Calculated properties

| Crystal | Space group | Case | experiment | Method | Remark | Highest zone-center phonon [cm-1] |
|---|---|---|---|---|---|---|
| orthorhombic AgCNS | Pnnm | -1% biaxial strain in the (001) plane | unstrained AgCNS (C2/c): highest zone-centre phonon = 2150 cm⁻¹ (powder, Raman) | r2SCAN | without LO-TO splitting | 2177 |
| In2Ga4AlP7 | Imm2 | -2% uniaxial strain along [100] | - | r2SCAN | without LO-TO splitting | 460 |
| GaBAsSb | Pmm2 | - | - | PET-MAD-S 1.6 (machine-learned potential) | without LO-TO splitting | 573 |
| alpha-quartz SiO2 | P3221 | - | highest zone-centre phonon = 1157 cm⁻¹ (1.5 K, infrared reflectivity fit) | PBEsol | without LO-TO splitting | 1134 |
| Ta2PtPd | Cmmm | +1% biaxial strain in the (001) plane | - | PBEsol | without LO-TO splitting | 194 |
| Zn5S4Te | P3m1 | -2% uniaxial strain along [1-100] | - | PET-OMAD-S (machine-learned potential) | without LO-TO splitting | 343 |
| Mg4SnZnO6 | C2/m | - | - | SevenNet-0+D3(BJ) (machine-learned potential) | without LO-TO splitting | 584 |
| B2 FeSi | - | - | FeSi (cubic B20, P213): highest zone-centre phonon = 436 cm⁻¹ (Raman scattering) | LDA | without LO-TO splitting | 333 |
| IrRhCdGa | F-43m | - | - | r2SCAN | without LO-TO splitting | 210 |
| MnO | P63mc | - | MnO (rock salt, paramagnetic, Fm-3m): highest zone-centre phonon = 267.8 cm⁻¹ (single crystal, 300 K, inelastic neutron scattering) | PBEsol | not the ground state; without LO-TO splitting | 425 |
| Al7N3Sb4 | R3 | - | - | r2SCAN | without LO-TO splitting | 574 |
| MnAl | Pm-3m | - | - | SevenNet-l3i5 (machine-learned potential) | without LO-TO splitting | 305 |
| Ca4Ir2Pt2C3N | Fmmm | - | - | PET-OMat-S (machine-learned potential) | without LO-TO splitting | 966 |
| RbClF2 | R-3m | on the lattice of KClF2 | - | PBEsol | without LO-TO splitting | 481 |
| NbTe2Br2 | P-1 | - | - | rVV10 | without LO-TO splitting | 248 |
| InGaBr6 | C2 | - | - | optB88-vdW | without LO-TO splitting | 221 |